Calculated properties

WNbSi (Pnma, orthorhombic) / r²SCAN / magnetization M: 0.00 Bohr magnetons per atom
chalcopyrite lithium gallium ditelluride (I-42d, tetragonal), (110) slab / r²SCAN+rVV10 / surface energy: 0.44 J m⁻²
calcite-type gallium orthoborate (R-3c, rhombohedral), neutral O vacancy defect, at the O-rich extreme / HSE / energy of formation: 6.21 eV
Cr₈InCu₇O₃₂ (P-1, triclinic) / r²SCAN+U / enthalpy of formation: -1.41 eV per atom
Hf₇NiSrO₁₆ (P1, triclinic) / r²SCAN (remark: the magnetic order is undecided) / magnetization M: 0.08 Bohr magnetons per atom
UMgPb₂O₆ (P2₁/c, monoclinic) / HSE06 with spin-orbit coupling where it matters, at 300 K / conduction-band DOS effective mass from HSE06: 9.44 m0
VAl₂O₅ (C2/c, monoclinic) / r²SCAN / modulus of rigidity (G): 135 GPa / elastic modulus (E): 340 GPa
PdBa₆ (Pnma, orthorhombic), (101) slab / r²SCAN / electron work function: 2.33 eV
Tc₃Zr₂Si₄ (P2₁/c, monoclinic) / r²SCAN, harmonic / min ω_opt(Γ) (r2SCAN, < 0 if imaginary): -90 cm-1 / r2SCAN maximum zone-center phonon frequency without the nonanalytic correction: 433 cm-1 / lowest wavenumber of the cell-doubling phonons calculated with r2SCAN (negative if imaginary): -96 cm-1 / softest unstable phonon frequency calculated with the r2SCAN functional (negative, or 0 if there is none): -96 cm-1 / maximum phonon energy ħω_max (r²SCAN): 433 cm-1
Zn₆Ir₁₁B₅ (Pmm2, orthorhombic), (010) slab / r²SCAN / surface energy: 1.89 J m⁻²
K4CdO3 (Cc) / r²SCAN+rVV10 / computed electronic band gap: 1.54 eV
ZnAu₆Mg₃ (P2₁/m, monoclinic) / r²SCAN / atomic volume: 17.1 Å³/atom
beta-lutetium orthoborate / an estimate of Ce³⁺'s light (PBEsol ΔSCF and a learned potential's force constants, scaled to measurement) / predicted energy of the 5d–4f luminescence of Ce³⁺: 3.61 eV
CsCl-type RhSc, (110) slab / r²SCAN+rVV10 / surface energy: 2.08 J m⁻²
GdSbTe₃ (R3m, rhombohedral) / r²SCAN+rVV10 (remark: the magnetic order is undecided) / magnetization M: 0.00 Bohr magnetons per atom
ZnCd₃O₄ (Pmn2₁, orthorhombic) / r²SCAN / electronic contribution to the dielectric constant from r2SCAN: 6.92
B2 YMg (Pm-3m), (210) surface / r²SCAN / electron work function: 3.29 eV
YCCl (C2/m, monoclinic) / r²SCAN+rVV10 / modulus of rigidity (G): 19 GPa / elastic modulus (E): 49 GPa
IrInO₄ (P2₁/c, monoclinic) / r²SCAN+rVV10 / largest atom-resolved magnetic moment: 0.57 μ_B / net magnetization: 0.00 T / absolute value of the spin polarization at E_F: 0.00 % / E(lowest non-FM order) − E(FM): -65 meV per magnetic atom
Ag2S3 (Fdd2), Ge on S's site / r²SCAN+rVV10, against HSE06's band edges / defect acceptor level above the valence band edge: 0.79 eV / distance of the deepest charge transition level from the closer band edge: 0.79 eV / defect emission peak energy: 0.71 eV / classical capture barrier: 0.63 eV
HgAg₂S₂ (C2/m, monoclinic) / r²SCAN+rVV10 / magnetization M: 0.00 Bohr magnetons per atom
Y₃P₂Te (P-3m1, trigonal) / r²SCAN / atomic volume: 24.9 Å³/atom
Sn₃Ba₉O₂ (P-3m1, trigonal) / r²SCAN (remark: the magnetic order is undecided) / magnetization M: 0.08 Bohr magnetons per atom
ScBiTe₃ (Pnma, orthorhombic) / the study of doping limits (r²SCAN+rVV10, against HSE06's band edges) / p-type doping limit relative to the valence band maximum: -0.21 eV / n-type Fermi-level limit below E_C: 0.11 eV
Zn₂La₄N (C2/m, monoclinic) / r²SCAN / bulk modulus B: 47 GPa
AgYSb₂ (P4/nmm, tetragonal), (113) slab / r²SCAN / surface energy: 0.81 J m⁻²
PtNi₃Si₄ (P2₁/m, monoclinic), (001) slab, spin-unpolarized / r²SCAN / surface energy: 1.73 J m⁻²
OsW₂Ti₈ (C2/m, monoclinic) / r²SCAN / atomic volume: 16.2 Å³/atom
Ga₂CoZr₆ (P-62m, hexagonal), (21-30) slab / r²SCAN / surface energy: 1.79 J m⁻²
Sn₄Ag₃Se₈ (C2/m, monoclinic) / r²SCAN+rVV10 / enthalpy of formation: -0.34 eV per atom
YInSe3 (Pnma) / r²SCAN+rVV10 / atomic volume: 23.9 Å³/atom
Cd₃Pd₂Ba (P6/mmm, hexagonal) / r²SCAN+rVV10 / modulus of rigidity (G): 24 GPa / elastic modulus (E): 66 GPa